DFT results

With HSE06+D3, we obtain for YHBrI (space group P63mc, No. 186) a theoretical lowest direct bandgap of 4.289 eV.
With DFT-LDA, we obtain for a (11-20) slab of ZnSnSbBi (approximately 9 Å thick, indexed in the ordered unit cell, with P on the outermost Bi sites) a theoretical lowest direct bandgap of 0.381 eV.
With HSE06+D3, we obtain for ZrOTe (space group P4/nmm) a theoretical lowest direct bandgap of 1.550 eV and a mh* (harmonic average over directions) of 0.407 m₀.
With HISS, we obtain for the (11-20) Al5As2Sb3 surface (space group R3m, No. 160) (8.4-Å-thick slab) a theoretical lowest direct bandgap of 2.004 eV.
Calculations on a 2D slab of Sb2SSe2 (space group R3m, No. 160) (3-layer) with rVV10 (remark: doubtful: the gap is so narrow that the bands may be crossed or inverted) yield a theoretical lowest direct bandgap of 0.102 eV. Experimentally, Sb2SSe2 (alloy, Pnma) has a band gap of 1.25 eV (nanostructure, optical absorption).
With r2SCAN+SOC, we obtain for the (010) SrInClBr2 surface (space group P21/m, No. 11) (11.8-Å-thick slab) a theoretical lowest direct bandgap of 3.600 eV.
Calculations on RbAlPH (space group P63mc, No. 186) with HSE03 yield a theoretical lowest direct bandgap of 3.257 eV.
With HSE, we obtain for the (100) Ga2STe2 surface (space group Imm2, No. 44) (8.2-Å-thick slab) a theoretical lowest direct bandgap of 2.396 eV.
With HSE, we obtain for a (11-20) slab of KCuCl2 (ca. 10 Å thick, in the ordered crystal's own setting) a theoretical lowest direct bandgap of 4.794 eV.
Calculations on SrZn2P2 (space group P-3m1, No. 164) with HSE yield a theoretical lowest direct bandgap of 1.766 eV. When it is measured, the smallest direct gap is 1.89 eV (powder, diffuse reflectance).
Calculations on the (010) Ag2SnSe3 surface (space group Imm2, No. 44) (18.9-Å-thick slab) with HSE (remark: doubtful) yield a theoretical lowest direct bandgap of 0.315 eV.
Calculations on In2Ga2Se5Te (space group Cm, No. 8) with HISS yield a theoretical lowest direct bandgap of 1.195 eV.
Calculations on MgAg2GeTe4 (space group I-42m) with HSE yield a theoretical lowest direct bandgap of 0.816 eV.
Calculations on the (001) surface of KNaZnO2 (space group C2/c) (8.9 Å film) with TASK (remark: doubtful: the result may have an error that comes from the set-up or the analysis) yield a theoretical lowest direct bandgap of 3.174 eV.
Calculations on the (010) RbK2SnSb3 surface (space group Cm, No. 8) (8.6-Å-thick slab) with GGA-PBEsol (remark: doubtful: the gap is so narrow that the bands may be crossed or inverted) yield a theoretical lowest direct bandgap of 0.175 eV.
Calculations on the (010) surface of YNbO4 (space group P2/c) (16.2 Å film) with r2SCAN+D3(BJ) yield a theoretical lowest direct bandgap of 3.719 eV. Experimentally, bulk YNbO4 (monoclinic fergusonite, C2/c) has a band gap of 4.56 eV (powder, 300 K, diffuse reflectance).
Calculations on a sheet of Ga4Se3S (space group C2/m) (3 layers) with r2SCAN+rVV10 yield a theoretical lowest direct bandgap of 1.895 eV.
With r²SCAN, we obtain for the (100) In2Ga3As2Sb3 surface (space group Imm2, No. 44) (6.5-Å-thick slab) (remark: doubtful: the gap is so narrow that the bands may be crossed or inverted) a theoretical lowest direct bandgap of 0.380 eV.
With HSEsol+SOC, we obtain for the (11-20) Cd2In2O5 surface (space group R3m, No. 160) (5.3-Å-thick slab) a theoretical lowest direct bandgap of 1.810 eV.
With HISS, we obtain for the (110) antifluorite magnesium germanide surface (6.7-Å-thick slab) a theoretical lowest direct bandgap of 0.331 eV. When bulk Mg2Ge (antifluorite, Fm-3m) is measured, the smallest direct gap is 1.64 eV (E0 transition at k = 0, tentative assignment, electroreflectance).
Calculations on the (0001) hexagonal YH3O3 surface (3.5-Å-thick slab) with HSE12s yield a theoretical lowest direct bandgap of 6.337 eV.
Calculations on the (110) rock-salt strontium sulfide surface (8.4-Å-thick slab) with HISS yield a theoretical lowest direct bandgap of 3.487 eV. Experiment gives bulk SrS (NaCl type, Fm-3m) a smallest direct gap of 4.83 eV (single crystal, 2 K, direct gap at X point).
With HSEsol, we obtain for the (11-20) surface of CsY2TlSe4 (space group P-6m2) (10.3 Å film) a theoretical lowest direct bandgap of 2.530 eV.
Calculations on the (100) Na2InGaSe4 surface (space group I-4, No. 82) (6.7-Å-thick slab) with optB88-vdW yield a theoretical lowest direct bandgap of 1.377 eV.
With HISS, we obtain for Y3ScC2Se2 (space group P3m1, No. 156) a theoretical lowest direct bandgap of 1.435 eV.
Calculations on the (010) Sc2GaAlN4 surface (space group C2/m, No. 12) (4.6-Å-thick slab) with HSE yield a theoretical lowest direct bandgap of 1.570 eV.
With HSE, we obtain for the (100) K2CdCl4 surface (space group C2/m, No. 12) (22.9-Å-thick slab) a theoretical lowest direct bandgap of 5.272 eV.
With GGA-PBEsol, we obtain for the (11-20) Cs2PbF6 surface (space group P-3m1, No. 164) (9.6-Å-thick slab) a theoretical lowest direct bandgap of 3.431 eV.
With HSE, we obtain for the (100) Tl2HgGeTe4 surface (space group I-42m, No. 121) (12.5-Å-thick slab) a theoretical lowest direct bandgap of 1.262 eV.
With r2SCAN+SOC, we obtain for the (100) FrGaP surface (space group Immm, No. 71) (7.7-Å-thick slab) a theoretical lowest direct bandgap of 0.338 eV.
Calculations on the (100) AuTlS2 surface (space group P4/mbm, No. 127) (14.8-Å-thick slab) with HSE yield a theoretical lowest direct bandgap of 1.508 eV.
Calculations on the (010) CaYCuTe3 surface (space group P21/m, No. 11) (8.4-Å-thick slab) with BLYP yield a theoretical lowest direct bandgap of 1.410 eV.